Within MACE-MPA-0 (machine-learned potential), tetragonal Li₄Cu (space group I4/mmm, no. 139) is found to have a ΔE_f of 0.00 eV per atom.
Hf4RhAg (space group P4/mmm) was studied in DFT (PBEsol), where its density of states N(E) averaged over approximately E_F ± 0.4 eV equals 0.598 states/eV per atom and its maximum zone-centre vibrational frequency of the computational cell equals 176.4 cm⁻¹.
Within DFT (r2SCAN), Sc2Mg (space group Cmcm) is found to have a mass density of 2.649 g/cm3, a nearest-neighbor distance averaged over all atoms of 3.142 angstrom, a length of lattice vector a of 3.432 angstrom, a length of lattice vector b of 16.26 angstrom, a unit-cell parameter c of 5.133 angstrom and a mean bond length between the Mg site and its 12 nearest neighbours of 3.227 angstrom.
stannite Cu₂CdGeTe₄ (+1.6% [001] uniaxial strain) was studied in AM05, where its E_strain equals 0.811 meV atom⁻¹ and its tension-positive uniaxial stress equals 0.605 GPa.
Within DFT (PBEsol), rhombohedral Al₅PAs₃Sb (space group R3m, no. 160) (remark: without LO-TO splitting) is found to have a highest phonon wavenumber at q = 0 (without LO–TO splitting) of 427 cm⁻¹.
Within hybrid DFT (HSE06), stannite Ag₂ZnGeS₄ is found to have a calculated E_g (direct) of 1.729 eV, a directionally averaged hole effective mass (harmonic mean) of 0.452 mₑ, an isotropic shear modulus μ (Hill approximation) of 22.32 GPa, a modulus of elasticity (Hill average) of 59.75 GPa, a stiffness matrix element C11 of 76.43 GPa and a stiffness matrix element C12 of 52.65 GPa. Measurements on it find a band gap of 2.5 eV (tetragonal).
orthorhombic TaTi₂W₃ (space group Amm2, no. 38) was studied in DFT (r2SCAN), where its ΔE_f equals -0.02 eV per atom.
rock salt strontium oxide (space group Fm3̄m, no. 225) was studied in WC (remark: without LO-TO splitting), where its highest phonon wavenumber at q = 0 (without LO–TO splitting) equals 221 cm⁻¹. In experiments on it, the highest zone-centre phonon is 224.2 cm⁻¹ (TO mode).